Simulation summary

- tetragonal ordered CuIn₀.₅Al₀.₅Se₂ (I4̄2m): r2SCAN (remark: doubtful: it includes the strain energy of another functional's geometry) formation energy per atom -0.65 eV per atom
- Al1 Cl1 S1, two-dimensional structure: PBEsol (remark: doubtful) CBM depth below vacuum 4.32 eV
- orthorhombic ordered Cd₀.₇₅Hg₀.₂₅Se₀.₅S₀.₅ (Amm2): HSE12 volume per atom 27.2 Å³/atom
- orthorhombic perovskite lanthanum gallate, phosphorus-on-oxygen substitution (site 2 of 2), 1 in 24: HSE06 (remark: doubtful: the cell isn't fully relaxed) calculated max. energy gap near EF 1.901 eV, calculated energy separation between the highest filled and lowest empty states 1.560 eV, total spin magnetic moment of the cell 1 Bohr magnetons, maximum site-projected spin moment 0.409 Bohr magnetons; vs experiment: undoped LaGaO3 (Pnma): band gap 4.4 eV
- tetragonal Cs4 O4 Ru1 (I4/m), (001)-oriented surface, 5.9 Å film: r2SCAN (remark: not the ground state) surface energy 0.19 J m-2
- trigonal H1 Ni2 (P3̄m1), (101̄0)-oriented surface, 10.9 Å film: PBEsol WF 4.56 eV
- monoclinic Al5 Ti1 (C2/m), indium-on-aluminum substitution (site 1 of 3), 1 in 30: r²SCAN+SOC (remark: doubtful: it includes the strain energy of another functional's geometry) substitution energy E_sub 0.79 eV
- orthorhombic S4 Sn1 Te1 (Pmn2₁), two-dimensional structure, 4 layers: HISS calculated energy gap 1.48 eV
- monoclinic ordered Hf₀.₅Zr₁.₅TaN₃ (Cm), oxygen-on-nitrogen substitution (next to 2 Hf, 2 Ta and 2 Zr), 1 in 18: MACE-MPA-0 (machine-learned potential) substitution energy E_sub -1.25 eV
- tetragonal Ni2 Si2 Zr1 (I4/mmm), (100)-oriented surface, 9.3 Å film: PBEsol DOS near EF (about ±0.2 eV) 0.723 states/eV per atom
- Ba2SrSb2 (P-3m1), Bi substituting for Sb, 1 in 12: PET-MAD-S 1.6+D3(BJ) (machine-learned potential) substitution energy E_sub 0.35 eV
- triclinic cobalt(II) hexafluoroantimonate (CoSb₂F₁₂) (P1̄): rVV10 volume per atom 13.4 Å³/atom